Task: estimate the PBEsol0 result for Cl$_3$CuLi$_2$ [P$\bar{3}$m1] (external pressure of 3 GPa).
Answer: computed band gap 5.44 eV

Task: estimate the r2SCAN meta-GGA result for a 2D form of S$_3$SeSn$_2$ (in-plane strain: +3%, biaxial).
Answer: electron affinity 5.46 eV

Q: What does GW (G0W0@PBE) give for InPS$_4$ [I$\bar{4}$]?
A: The computed smallest direct gap is 3.708 eV.
Measurements on it find a band gap of 3.44 eV.

Q: What does PBEsol+D3 give for t-tellurium (under uniaxial strain of +1.6% in the [1$\bar{1}$00] direction) (remark: doubtful: the gap is so narrow that the bands may be crossed or inverted)?
A: The computed smallest direct gap is 0.029 eV.
Measurements on unstrained Te (P3121) find a band gap of 0.32 eV (300 K, direct).

Q: What does DFT-LDA give for BiIn3O6 [R3] (+2% biaxial strain in the (0001) plane)?
A: The mean electron effective mass is 0.81 electron masses.

Q: What does DFT-LDA give for CaO$_6$Pb$_2$Sr [P4/mmm]?
A: The volume is 14.6 Å³ per atom.

Q: What does GGA-PBE give for La2MnAlO6 [P4/mmm] (remark: doubtful)?
A: The density of states within about 0.2 eV of the Fermi level is 0.205 states/eV per atom, the spin polarisation near the Fermi level is -46.57 % and the largest spin moment on one atom is 3.090 μB.

Q: What does GGA-PBEsol give for N$_8$PbSi$_5$ [R$\bar{3}$m] (+1.5% (0001) biaxial strain) (remark: without LO-TO splitting)?
A: The highest zone-center phonon frequency is 842 cm⁻¹.

Q: What does DFT-LDA give for Ge$_2$Sc$_2$Te$_5$ [P$\bar{3}$m1] (P$\bar{3}$m1 ordering, 0% unlike pairs) (remark: doubtful: it includes the strain energy of another functional's geometry)?
A: The energy relative to the P-3m1 order with 29% unlike pairs is 50.18 meV/atom.

Task: estimate the DFT-LDA result for a sheet of MoS2 (on the lattice of MoSe2).
Answer: ionization potential 5.74 eV

Task: estimate the GGA-PBEsol result for CsCl-type cobalt monosilicide.
Answer: density of states within about 0.2 eV of the Fermi level 0.871 states/eV per atom, mean Fermi velocity 2.547 10⁵ m/s, spin polarisation near the Fermi level -55.27 % and largest spin moment on one atom 0.528 μB

Task: estimate the PET-OMAD-S (machine-learned potential) result for 312 MAX phase C$_2$GeTi$_3$ (+2.4% (0001) biaxial strain).
Answer: volume 12.4 Å³ per atom

Q: What does GGA-PBE give for cubic calcium titanate (+2% (001) biaxial strain)?
A: The density is 3.756 g/cm³, the mean distance to the nearest neighbour is 2.110 Å, the shortest distance from O to its first shell of neighbours is 1.919 Å, the longest distance from O to its first shell of neighbours is 1.979 Å and the strain normal to the (001) plane is -1.078 %.
When unstrained CaTiO3 (perovskite, orthorhombic, Pnma) is measured, the density is 4.01 g/cm³.

Task: estimate the GGA-PBE result for a 2D form of Al$_2$SeTe (remark: doubtful).
Answer: electron affinity 3.44 eV

Task: estimate the r2SCAN meta-GGA result for MoO$_9$Te$_2$ [P4/mmm].
Answer: density of states within about 0.4 eV of the Fermi level 0.137 states/eV per atom

Q: What does GGA-PBEsol give for monoclinic ordered GaTe₀.₅Se₀.₂₅S₀.₂₅ [Cm] (remark: doubtful)?
A: The mean electron effective mass is 0.15 electron masses.